Computed values

formula	space group	system	functional	remark	result	experiment
monoclinic Nb3WO8	P2/m	-3% uniaxial strain along [010]	PBE	-	density of states N(E) averaged over approximately EF ± 0.4 eV 0.399 states/eV per atom; uniaxial stress (+ tensile, − compressive) -9.701 GPa	-
alpha-germanium nitride	-	+0.5% biaxial strain in the (0001) plane	GLLB-SC	-	calculated band gap 3.91 eV	-
rhombohedral PtCo3GeSi3	R3	at 7.5 GPa	PBEsol	-	a-axis lattice constant 6.323 Å; lattice parameter c 7.924 Å; D_calc 9.602 g/cm³; mean nearest-neighbor separation 2.347 Å; mean distance d_avg of the 13 nearest atoms from the Pt site 2.605 Å	-
monoclinic CdZn3SO3	Pm	-0.75% biaxial strain in the (001) plane	PBEsol	-	strain energy per atom 0.590 meV per atom; mean in-plane normal stress in the tension-positive convention -0.844 GPa	-
Hf5Zr2N7	C2/m	at 6 GPa	PET-OMAD-S (machine-learned potential)	-	cell volume per atom 11.2 Å³ per atom	-
rhombohedral BiAlO3	-	-2.4% uniaxial strain along [0001]	PBEsol	doubtful	orientationally averaged effective hole mass (harmonic average) 1.157 m_0	-
rhombohedral InGa2N3	R3	-	r2SCANh	-	calculated band gap 1.91 eV	-
body-centered cubic gold	-	-	revTPSS	-	DOS at the Fermi level 0.283 states/eV per atom; Fermi-surface average of vF 14.17 10⁵ m/s; c11 166.7 GPa; c12 175.4 GPa; c44 80.07 GPa	-
WMoTa2S8	P3m1	-0.5% biaxial strain in the (0001) plane	LDA	doubtful	density of states N(E) averaged over approximately EF ± 0.4 eV 0.319 states/eV per atom	-
monoclinic ordered MoS1.25Te0.75	Pm	+1% uniaxial strain along [010]	PET-MAD-S 1.6+D3(BJ) (machine-learned potential)	-	strain energy per atom 1.042 meV per atom; uniaxial stress (+ tensile, − compressive) 1.577 GPa	-
rhombohedral ordered Mg0.5Zn0.5O	R3m	-1.6% biaxial strain in the (0001) plane	PET-MAD-S 1.6 (machine-learned potential)	-	cell volume per atom 11.6 Å³ per atom	-
monoclinic ordered ZnS0.75Se0.25	Pm	-	PBEsol	-	mean distance d_avg of the 4 nearest atoms from the Zn site 2.351 Å	-
rhombohedral K3Cu3As2	R-3m	+1.5% biaxial strain in the (0001) plane	LDA	-	cell volume per atom 22.8 Å³ per atom	-
Sn2CSi	P3m1	+2.4% uniaxial strain along [0001]	PBE	-	cell volume per atom 22.1 Å³ per atom	-
GaInSb2	P3m1	-	LDA	-	E_form -0.07 eV/atom	-
wurtzite indium antimonide	P63mc	+2% biaxial strain in the (10-10) plane, other dimensions held	PBE	without LO-TO splitting	highest Γ-point phonon frequency 159 cm⁻¹	unstrained InSb (zinc blende, F-43m): highest zone-centre phonon = 180 cm⁻¹ (Raman spectroscopy)
monoclinic W4Nb3	C2/m	-	MACE-MPA-0 (machine-learned potential)	-	min. optical phonon freq. at Γ (imag. as negative) 137.1 cm⁻¹	-
Hg2Re2O7	Fd-3m	-	PET-OMat-S (machine-learned potential)	-	min. optical phonon freq. at Γ (imag. as negative) 54.52 cm⁻¹	-
B20 iron monosilicide	-	-	SevenNet-0 (machine-learned potential)	-	min. optical phonon freq. at Γ (imag. as negative) 112.6 cm⁻¹	-
trigonal Al2NP	P3m1	at 20 GPa	PET-OMAD-S+D3(BJ) (machine-learned potential)	without LO-TO splitting	highest Γ-point phonon frequency 819 cm⁻¹	-
monoclinic ordered Sc0.8Ga0.2N	C2/m	-	LDA	doubtful: the gap is so narrow that the bands may be inverted	orientationally averaged effective hole mass (harmonic average) 0.432 m_0	-
hexagonal ordered Ta0.5Nb0.5C	P-6m2	+1.6% biaxial strain in the (0001) plane	r²SCAN	-	min. optical phonon freq. at Γ (imag. as negative) 199.9 cm⁻¹	-
trigonal ordered W0.25Mo0.75S1.5Se0.5	P3m1	+3% biaxial strain in the (0001) plane, other dimensions held	PBE+D3(BJ)	-	mean nearest-neighbor separation 2.446 Å; shortest S–neighbor distance in the first coordination shell 2.421 Å; maximum distance from S to its first-shell neighbors 2.431 Å	-
trigonal NbMoN2	P-3m1	+3% biaxial strain in the (11-20) plane, other dimensions held	PBE	-	calculated band gap 0.00 eV	-